First-principles data

In experiments on Sn (Fd-3m), the volume is 34.19 Å³/atom (diffraction). GFN1-xTB (tight binding) predicts that α-tin (space group Fd-3m) has a volume per atom of 34.4 Å³ per atom. GFN1-xTB (tight binding) gives GaAlAs2 (space group P3m1) a volume per atom of 22.8 Å³ per atom. SevenNet-0 (machine-learned potential) gives BaHf<sub>2</sub>O<sub>6</sub>Sr (space group P4/mmm) (pressure: 3 GPa) a volume per atom of 14.3 Å³ per atom. PET-MAD-S 1.6 (machine-learned potential) predicts that F<sub>6</sub>InY (space group P4/mmm) ((110) in-plane biaxial strain of +0.75%) has a volume per atom of 19.3 Å³ per atom. SevenNet-l3i5 (machine-learned potential) gives GaN<sub>3</sub>ScY (space group Imm2) (pressure: 15 GPa) a volume per atom of 11.4 Å³ per atom. MACE-MPA-0 (machine-learned potential) gives N<sub>5</sub>Nb<sub>3</sub>Ti<sub>2</sub> (space group R-3m) ((11-20) in-plane biaxial strain of -1%) a volume per atom of 10.2 Å³ per atom. GFN1-xTB (tight binding) gives C<sub>8</sub>Si<sub>7</sub>Sn (space group P3m1) (uniaxially strained by +3% along [11-20]) a volume per atom of 11.7 Å³ per atom. GGA-PBE predicts that PbCd2F6 (space group I4/mmm) (+1.5% biaxial strain in the (001) plane) has a volume per atom of 15.2 Å³ per atom. DFT-LDA gives NbSi<sub>2</sub>Ta<sub>2</sub>V (space group Amm2) (pressure: 6 GPa) a volume per atom of 14.6 Å³ per atom. PET-OMAD-S (machine-learned potential) gives AgBrInP (space group P2/m) (pressure: 3 GPa) a volume per atom of 20.7 Å³ per atom. GGA-PBE gives HfSe<sub>4</sub>Zr (space group Pmmn) a volume per atom of 24.1 Å³ per atom. PET-MAD-S 1.6 (machine-learned potential) gives GaN<sub>3</sub>Sc<sub>2</sub> (space group C2/m) (uniaxially strained by -3% along [100]) a volume per atom of 10.5 Å³ per atom.